First-principles data

## layered LiVO2 [R-3m]
HSE06+D3 results
Debye temperature: 756 K

## γ-Si3N4 [Fd-3m, #227]
r2SCAN0 results
Debye temperature: 1371 K
experiment: Si3N4 (phase not stated): Debye temperature = 1150 K

## NaAlGe [P4/nmm, #129]
r2SCANh results
Debye temperature: 343 K

## chalcopyrite CdSnAs2
r2SCANh results
Debye temperature: 240 K
experiment: Debye temperature = 234 K (from data near 4 K, thermal conductivity)

## TiRh3 [Pm-3m]
r2SCAN0 results
Debye temperature: 543 K
experiment: Debye temperature = 526 K (calorimetric)

## LaV2Al20 [Fd-3m, #227]
B3LYP results
Debye temperature: 508 K
experiment: Debye temperature = 525 K (CeCr2Al20-type cubic, ceramic, calorimetric, heat capacity)

## CdSb-type ZnSb
PBE0 results
Debye temperature: 267 K
experiment: Debye temperature = 225 K (orthorhombic, 80 K)

## Hf2InC MAX phase [P63/mmc, #194]
HSEsol results
Debye temperature: 391 K
experiment: Debye temperature = 330 K (211 MAX phase, calorimetric)